r²SCAN gives monoclinic AgCdAlSe3 [Cm] a calculated E_gap of 0.8 eV.
GGA-PBEsol gives tetragonal SrCo2Sn2 [I4/mmm] (remark: without LO-TO splitting) a maximum zone-center phonon frequency (no LO-TO splitting) of 249 cm⁻¹.
PET-OMat-S (machine-learned potential) predicts that orthorhombic LaAlS2 [Pmn2_1] has a Debye temperature ΘD from the average sound velocity of 338.9 K.
GGA-PBEsol predicts that rhombohedral SrNiSi2 [R3m] has a Debye temperature ΘD from the average sound velocity of 392.7 K.
SCAN+rVV10 predicts that tetragonal YScCuAg [P4mm] (lattice fixed to that of YScAuAg) has an average DOS within approximately ±0.2 eV of the Fermi level of 0.642 states/eV per atom and a mean Fermi speed of 4.609 10⁵ m/s.
GGA-PBEsol predicts that Ta2ZnC [R3m] (remark: without LO-TO splitting) has a maximum zone-center phonon frequency (no LO-TO splitting) of 699 cm⁻¹.
GGA-PBEsol predicts that CaAgMgSi2 [I-4m2] (remark: without LO-TO splitting) has a maximum zone-center phonon frequency (no LO-TO splitting) of 457 cm⁻¹.
PET-OMat-S (machine-learned potential) predicts that tetragonal Lu3AgGa2 [P4/mmm] (remark: doubtful: it relaxed to a cell whose proportions differ from the given one's by over 8%) has a volume per atom of 22 Å³/atom.
r²SCAN predicts that cubic AlSe [Fm-3m] (remark: doubtful: it includes the strain energy of another functional's geometry) has a heat of formation of -0.4 eV atom⁻¹.
PET-OMAD-S (machine-learned potential) gives tetragonal Al4PAs2Sb [I-4] (remark: without LO-TO splitting) a maximum zone-center phonon frequency (no LO-TO splitting) of 387 cm⁻¹.
HSE gives tetragonal Rh3Pt3Au2Zn4 [I4/mmm] a heat of formation of -0.4 eV atom⁻¹.
HSE gives tetragonal TiCuSi2 [P4/nmm] a bulk modulus B of 145 GPa.
HISS predicts that orthorhombic MoS3 [Pbcn] (remark: doubtful: it relaxed to a cell whose proportions differ from the given one's by over 8%) has a volume per atom of 25 Å³/atom.
DSH predicts that orthorhombic RbIO3 [Pmn2_1] has a calculated minimum vertical band gap of 4.484 eV and a median photon energy hν for optical transitions of 9.360 eV. As measured, RbIO3 (R3m) has a band gap of 4.0 eV (powder).
r2SCAN+SOC gives Mg4IrCuGe2 [P-6m2] an average DOS within approximately ±0.2 eV of the Fermi level of 0.218 states/eV per atom.
GGA-PBEsol predicts that tetragonal Cu2InBSe4 [I-4] has a volume per atom of 20 Å³/atom.